First-principles data

Q: What does DFT-LDA give for C26H8Br2F14N2O4 (P-1)?
A: The volume is 10.5 Å³/atom.
Experiment gives C26H8Br2F14N2O4 (P-1) a volume of 11.57 Å³/atom (100 K, diffraction).